DFT results

Calculations on BeMgSn2As4 (I-42m) with r2SCAN yield a volume per atom of 24.7 Å³ per atom.
With optB88-vdW, we obtain for SiO$_{2}$ (P$\bar{3}$m1, trigonal) a volume per atom of 9.3 Å³ per atom. In the lab, SiO2 (P3221) shows a volume of 12.56 Å³/atom (diffraction).
Calculations on AlGaAs$_{2}$ (P3m1, trigonal) ((0001) plane strained biaxially by +1%) with optPBE-vdW yield a volume per atom of 24.3 Å³ per atom.
With HSEsol, we obtain for CoNi2Ga (P4/mmm) a volume per atom of 11.3 Å³ per atom.